Simulation summary

At the DFT-PBEsol level, Y5Ge4 (Pnma) shows a volume of 23.3 Å³/atom. When it is measured, the volume is 24.04 Å³/atom (298 K, diffraction).
According to DFT-PBEsol, the (221) facet of Ti3SbH (Pm-3m) has a work function φ of 3.88 eV.
At the DFT-r2SCAN level, MnNi6Al (P4/mmm) shows a largest local moment of 3.53 Bohr magnetons, a J_s of 0.85 T, a magnitude of the spin polarisation P at the Fermi energy of 22 % and an energy by which FM order is favored over the best competing order of 26 meV per magnetic atom. Experiment gives MnNi6Al (alloy, Pm-3m) a saturation moment per atom of 0.4662 μB (vibrating sample magnetometer down to 4.2 K).
At the DFT-HSE06 level, Y3Cu4InW8O32 (C2) (no spin) shows a computed band-gap energy of 2.34 eV.